{"compound": "Fe-Co-Ni compound Fe3Co2Ni", "space_group": "Cmmm", "system": "neutral Fe-on-Co antisite (Fe_Co), 24-atom cell", "method": "PBE", "average displacement of first-nearest-neighbor atoms away from the defect site [Å]": 0.002, "max. displacement of host atoms [Å]": 0.014}
{"compound": "Sn2SiGe3", "space_group": "P3m1", "method": "PET-MAD-S 1.6 (machine-learned potential)", "bulk modulus K [GPa]": 56}
{"compound": "InH3O3", "space_group": "P63/m", "method": "B3LYP", "computed VBM–CBM gap [eV]": 4.55, "measured": "InH3O3 (cubic, Im-3): band gap = 4.99 eV (powder, UV-vis diffuse reflectance)"}
{"compound": "(11-20) KO3Br surface", "space_group": "R3m", "system": "12.1 Å film", "method": "HSE06", "computed VBM–CBM gap [eV]": 5.78}
{"compound": "TaNbCS", "space_group": "Imm2", "method": "MACE-MPA-0 (machine-learned potential)", "formation energy [eV/atom]": -0.54}
{"compound": "(11-20) TiSiC2 surface", "space_group": "R3m", "system": "9.6 Å film", "method": "HSE03", "ionization energy [eV]": 4.54}
{"compound": "GeSiO4", "space_group": "P21/c", "system": "(001) surface, 4.7 Å film", "method": "LAK", "EA [eV]": 3.44}
{"compound": "indium phosphide (InP)", "space_group": "Imm2", "system": "Sn atom occupying a P lattice site (Sn_P), under -1.2% of biaxial strain in the (110) plane, 1 in 16", "method": "PBE", "remark": "doubtful", "ΔE_sub [eV]": 1.81}
{"compound": "scandium indium aluminum nitride (Sc2InAl3N6)", "space_group": "P31m", "system": "(10-10) surface, 4.9 Å film", "method": "PBEsol", "average nearest-neighbor distance ⟨dNN⟩ [Å]": 1.902, "z_max − z_min of the slab's atomic positions [Å]": 3.514, "shortest interatomic distance d_min [Å]": 1.819}
{"compound": "magnesium zinc oxide (Mg2ZnO3)", "space_group": "P-3m1", "system": "(10-10) surface, 5.2 Å film", "method": "PBE", "ionization energy [eV]": 5.66}
{"compound": "aluminum indium phosphide (Al5InP6)", "space_group": "Cm", "system": "(010) surface, 5.9 Å film", "method": "PBEsol", "ionization energy [eV]": 5.65}
{"compound": "rutile WO2", "space_group": "P42/mnm", "system": "(110) surface, 10.5 Å film", "method": "PBEsol", "γ_surf [J m⁻²]": 1.88}
{"compound": "(001) Cu surface", "system": "9.1 Å film", "method": "PBE", "γ_surf [J m⁻²]": 1.43, "measured": "Cu (Fm-3m): mean surface energy = 1.78 J/m²"}
{"compound": "tantalum tungsten molybdenum phosphide (TaWMoP3)", "space_group": "Amm2", "system": "(010) surface, 9.7 Å film", "method": "PBE", "electronic DOS in a window of about ±0.2 eV centered on the Fermi energy [states/eV per atom]": 0.658}
{"compound": "zirconium ruthenium nitride (ZrRuN2)", "space_group": "R-3m", "method": "r²SCAN+rVV10", "computed min. direct gap [eV]": 0.964}
{"compound": "SiGe", "space_group": "P63mc", "method": "AM05", "remark": "doubtful: it includes the strain energy of another functional's geometry", "formation energy [eV/atom]": 0.02}